Calculated properties

At the r2SCAN level, TiPdPb in I-4c2 shows an energy of formation of -0.28 eV/atom.
At the r2SCAN0 level, Sr2Hf3O8 in C2/m (remark: without LO-TO splitting) shows a top optical phonon of 682 cm-1.
According to r2SCAN+rVV10, silver(I) iodide-IV has a shear modulus of 6 GPa and a Young's modulus of 17 GPa. In the lab, AgI (β, P63mc) shows a shear modulus of 4.4 GPa and a Young's modulus of 12 GPa.
According to r2SCAN, pentaniobium trisilicide in I4/mcm has a spin polarisation of the current, negative for the minority spin of 0.00 %, a lowest plasma frequency of any direction of 2.84 eV, a highest plasma frequency of any direction of 3.06 eV, a resistivity times mean free path of 20.3 10⁻¹⁶ Ω m², a resistivity times mean free path, along the best axis of 19.1 10⁻¹⁶ Ω m² and a resistivity times mean free path, along the worst axis of 23.4 10⁻¹⁶ Ω m².
According to r2SCAN+rVV10, a (001)-oriented surface of Ta3SeS8 in P21/m has a surface energy of 0.21 J/m2.
According to r2SCAN+U, a (01-15)-oriented surface of MgFe2PdO6 in R3 (remark: may be polar) has a surface energy of 1.60 J/m2.
At the Meep, on r2SCAN+U with the gap of HSE06 level, Cu4Co3RhO8 in R-3m shows a wire-grid extinction ratio at 248 nm of 39.4 dB and a wire-grid transmittance at 248 nm of 37 %.
According to HSE06, CsMgH3 in Pnma has a calculated band gap of 4.59 eV.
At the r2SCAN+D4 level, Hf4C2NCl2 in P-3m1 shows a shear modulus of 44 GPa and a Young's modulus of 112 GPa.
At the r2SCAN+D4 level, a (100)-oriented surface of AlVTe2O8 in P21/c shows an ionization energy of 7.45 eV.
According to r2SCAN, MgTiTaN3 in P63mc has a net moment of 0.00 μB/atom.
At the r2SCAN level, rock salt magnesium sulphide shows a density of 2.66 g/cm³, an energy above competing phases of -842 meV/atom and a cohesive energy of 4.01 eV/atom. In the lab, it shows a density of 2.68 g/cm³ (pycnometry) and a cohesive energy of 4.04 eV per atom (with the zero-point energy taken out).
At the a learned potential, on a structure that the potential relaxed and DFT didn't level, Bi3SbAs2 in Cm shows a volume by a learned potential, on a structure that it relaxed and DFT didn't of 29.46 Å³ per atom, a formation energy by a learned potential, on a structure that it relaxed and DFT didn't of 0.035 eV per atom and an energy above rivals by a learned potential, on a structure that it relaxed and DFT didn't of 38 meV per atom.
At the r2SCAN+rVV10 level, ordered Ba0.25Sr0.75SbSe2F in P1 shows a net moment of 0.00 μB/atom.
According to AMSET without the carriers' screening of phonons (r2SCAN's bands fitted to HSE06's, with spin-orbit coupling), CuZnAuSiTe4 in I-4 (temperature: 300, bands: hse06, carriers: electrons, doping: 19) has a mobility of electrons at 300 K by AMSET of 274 cm²/(V s), a mobility of electrons at 300 K by AMSET along the second-best axis of 296 cm²/(V s), a share of polar phonons in the pure crystal's scattering of electrons at 300 K of 86 %, a rate at which polar phonons scatter electrons in the pure crystal at 300 K of 17.9 per ps, a mobility with 10¹⁹ electrons per cm³ at 300 K by AMSET of 170 cm²/(V s) and a conductivity with 10¹⁹ electrons per cm³ at 300 K by AMSET of 273 S/cm.
At the r2SCAN level, the (312) surface of tetragonal Mo2B in I4/mcm shows a surface energy of 3.23 J/m2.
At the r2SCAN level, the (01-18) surface of Bi2TeS2 in R3m shows a surface energy of 0.25 J/m2.
At the r2SCAN level, LiTi8C7O2 in P-3m1 shows a density of 4.70 g/cm³, an energy above competing phases of 5 meV/atom, a cohesive energy of 6.86 eV/atom and a states at Fermi level of 0.21 per eV per atom.
At the r2SCAN level, Sc4O5 in I4/m shows a resistivity at 300 K of a square wire 8 nm wide in r2SCAN of 30.2 μΩ cm.
At the r2SCAN+U level, LiNiCr(PO4)2 in Cm shows a volume of 10.0 Å³/atom.
According to HSE06, TlBa6Zr6SbO21 in R-3 has a calculated band gap of 4.45 eV.
At the r2SCAN level, TiV10RuSi4 in I-42m (remark: the magnetic order is undecided) shows a net moment of 0.06 μB/atom.
According to r2SCAN, a (10-1)-oriented surface of Zr8Re in C2/m has a work function of 3.85 eV.
According to r2SCAN+rVV10, TiNbTe4 in P2/m has an energy of formation of -0.66 eV/atom.